Calculated properties

HSE06 run on Mn₂V₂O₇ (#2) finished: computed widest band gap in the vicinity of the Fermi level = 1.663 eV, computed ε(lowest unoccupied) − ε(highest occupied) = 1.663 eV, max. atomic spin moment ms = 4.278 Bohr magnetons; vs experiment: Mn2V2O7 (alpha, triclinic, P-1): ordered moment 5.19 μB (single crystal, for Mn, 4 K, single-crystal neutron diffraction refinement); Mn2V2O7 (beta, monoclinic thortveitite-like, C2/m): band gap 1.75 eV (powder, UV-vis diffuse reflectance)
rigid-ion Morse (force field) run on ordered Mg₀.₅Zn₀.₅O(100) surface (#115), 14.6 Å thick film finished: surface energy = 1.28 J/m²
r2SCAN run on SrMgAgAl2 (Imm2), (010) surface, 4.5 Å film finished: surface energy = 0.86 J/m²
LDA run on KHgSe, thin (001)-oriented layer, slab thickness of about 7 Å, indexed in the ordered cell, K atoms nearest the surface replaced with Cs finished: ionisation energy = 2.67 eV